Simulation summary

| Formula | Symmetry | Case | Method | Remark | Result | observed |
|---|---|---|---|---|---|---|
| LaAuTe2 | Pnnm | - | BEEF-vdW | - | average volume per atom 36.0 Å3/atom | - |
| Rb2P3N3 | Fmmm | - | LDA | doubtful | hole effective mass (harmonic mean over directions) 0.539 m_e | - |
| Ge3InGaTe6 | R3m | on the lattice of Ge3BiGaTe6 | r2SCAN+SOC | - | theoretical energy band gap 0.00 eV | - |
| BaMgSe2 | P63/mmc | - | HSE12+SOC | - | theoretical smallest direct gap 2.849 eV; hole effective mass (harmonic mean over directions) 0.373 m_e; Hill shear modulus 23.57 GPa; E_Hill 60.95 GPa; elastic constant C11 73.70 GPa; elastic constant C12 38.28 GPa | - |
| Al3B2NAs4 | R3m | on the lattice of Ga3B2NAs4 | HISS | doubtful | theoretical energy band gap 0.53 eV | - |
| tetragonal GeP | - | - | r2SCAN+D3(BJ) | - | average volume per atom 17.5 Å3/atom | GeP (C2/m): volume = 20.75 Å³/atom (90 K, diffraction) |
| Rb2NaLiS2 | P-4m2 | on the lattice of K2NaLiS2 | PET-OMat-S (machine-learned potential) | without LO-TO splitting | maximum zone-center phonon frequency (no LO-TO splitting) 310 cm^-1 | - |
| B5P3Sb2 | R3m | +3% biaxial strain in the (0001) plane | PBEsol | - | elastic strain energy 25.02 meV/atom; mean biaxial stress (tension positive) 9.013 GPa | - |